| crystal | symmetry | case | theory | bulk modulus B0 [GPa] | experiment |
|---|---|---|---|---|---|
| Li2CuSn | F-43m, cubic | - | DFT (PBEsol) | 59 | - |
| TaMo5Pt2 | P-4m2, tetragonal | - | DFT (PBEsol) | 277 | - |
| ordered NaBr0.75Cl0.25 | Pm-3m, cubic | - | DFT (PBEsol) | 23 | - |
| beta-caesium chloride | - | - | DFT (PBEsol) | 15 | CsCl (CsCl structure, Pm-3m): bulk modulus = 18 GPa (298 K, adiabatic) |
| Ru3Rh | Pm-3m, cubic | - | DFT (PBEsol) | 333 | - |
| beta1-NiZn | P4/mmm | - | DFT (PBEsol) | 172 | - |
| CoNiSn2 | P4/mmm, tetragonal | - | PET-OMat-S (machine-learned potential) | 105 | - |
| ZrTaNb2N4 | P-6m2 | - | r2SCAN meta-GGA | 317 | - |
| Sr2NCl (strontium nitride chloride) | R-3m, rhombohedral | - | DFT (PBEsol) | 53 | - |
| V | Im-3m | - | DFT (PBE) | 181 | bulk modulus = 155.6 GPa (bcc, 298 K, derived from single-crystal elastic constants) |
| cubic ReO3 | Pm-3m | at 15 GPa | DFT (PBEsol) | 326 | ReO3 (Pm-3m) at ambient pressure: bulk modulus = 211 GPa (from measured elastic constants) |
| delafossite copper scandium oxide | R-3m, rhombohedral | - | DFT (PBEsol) | 149 | - |
| PtAu | P4/mmm, tetragonal | - | DFT (PBEsol) | 228 | - |
| CdMgSe2 | R3m | - | DFT (PBEsol) | 50 | - |
| LuCuS2 | P3m1, trigonal | - | DFT (PBEsol) | 89 | - |
| hexagonal close-packed strontium | - | - | PET-OMAD-S (machine-learned potential) | 12 | Sr (fcc, Fm-3m): bulk modulus = 11.6 GPa |
| TaGa3 | I4/mmm, tetragonal | - | PET-OMAD-S (machine-learned potential) | 132 | - |
| ordered Rb0.75K0.25H | Pm-3m, cubic | - | DFT (PBEsol) | 13 | - |
| stishovite (silicon(IV) oxide) | - | - | DFT (PBEsol) | 292 | bulk modulus = 316.1 GPa (single crystal, Hill average of measured single-crystal constants) |
| ordered CuI0.5Br0.5 | P-4m2, tetragonal | - | PET-OMAD-S (machine-learned potential) | 51 | - |
| rock-salt NbC | Fm-3m | at 5 GPa | PET-OMAD-S (machine-learned potential) | 290 | NbC (Fm-3m) at ambient pressure: bulk modulus = 296 GPa |
| rock salt scandium monosulphide | Fm-3m, cubic | under 7.5 GPa pressure | PET-OMAD-S (machine-learned potential) | 137 | - |
| ordered Cs0.75K0.25H | Pm-3m, cubic | - | PET-OMAD-S (machine-learned potential) | 13 | - |
| ordered Al0.5Ga0.5P | P-4m2, tetragonal | - | DFT (PBEsol) | 86 | - |